DFT results

1. Br₃Cs₂Rb in I4/mmm, No. 139: DFT (PBE) CBM effective mass 0.39 mₑ
2. Ga2Al2N3Sb in Pm, -1.5% biaxial strain in the (001) plane: LAK theoretical E_gap 0.00 eV
3. Br₆Rb₂Se in Fm3̄m, No. 225: PET-OMat-S (machine-learned potential) formation energy from the elements -1.07 eV per atom
4. Li2CrSe2 in P-4m2: DFT-LDA mean atomic volume 19.4 Å³ per atom
5. TiO2 in Pnma: DFT (PBEsol) theoretical minimum direct band gap 3.146 eV; vs lab value: TiO2 (anatase, I41/amd): smallest direct gap = 3.98 eV (experiment quoted from earlier work)
6. N₂NbTi in C2/m, No. 12: DFT (PBEsol) distance from nitrogen to the closest atom in its first coordination shell 2.077 Å, maximum first-shell bond length around nitrogen 2.190 Å
7. cubic CaTiO3 in Pm-3m: WC CBM effective mass 0.53 mₑ
8. Ba₂O₆PbZr in P4/mmm, No. 123: DFT (PBEsol) mean atomic volume 15.1 Å³ per atom
9. rutile MnF2 in P42/mnm: DFT (PBEsol) vt (polycrystal) 2.598 km s⁻¹, ΘD (elastic) 370.4 K; vs lab value: transverse speed of sound = 2.76 km/s (rutile, polycrystal), Debye temperature = 367 K (rutile, from elastic constants)
10. hexagonal B₂Nb, under 10 GPa: SevenNet-0 (machine-learned potential) mean atomic volume 9.1 Å³ per atom
11. CoAg2Cu in P-6m2, +1% biaxial strain in the (0001) plane: DFT (PBE) total magnetic moment per atom 0.44 μB per atom
12. BiSe in P63mc: r2SCAN+D4 (remark: doubtful) average Fermi velocity 4.484 10⁵ m/s
13. GeNi₆Pd₂Si₇ in Pm, No. 6, -2.25% [010] uniaxial strain: DFT-LDA DOS within ~0.4 eV of EF 0.294 states/eV per atom
14. Hg₃Te₄Zn in P4̄m2, No. 115, biaxial ε∥ = +2.4%, (001) plane: Stillinger-Weber (force field) energy difference ΔE with respect to the unstrained lattice 6.215 meV/atom, average in-plane normal stress (+ tensile, − compressive) 1.265 GPa
15. SSe₅V₂Zr in P3m1, No. 156, biaxial ε∥ = -1.2%, (0001) plane: PBE+D3(BJ) a 3.432 Å, unit-cell edge length c 17.54 Å, crystallographic density Dx 5.756 g cm⁻³, ⟨dNN⟩ 2.518 Å, distance from selenium to the closest atom in its first coordination shell 2.499 Å, maximum first-shell bond length around selenium 2.649 Å
16. F₆HgMn₃O in P6₃mc, No. 186: PBE+U a 7.522 Å, unit-cell edge length c 5.800 Å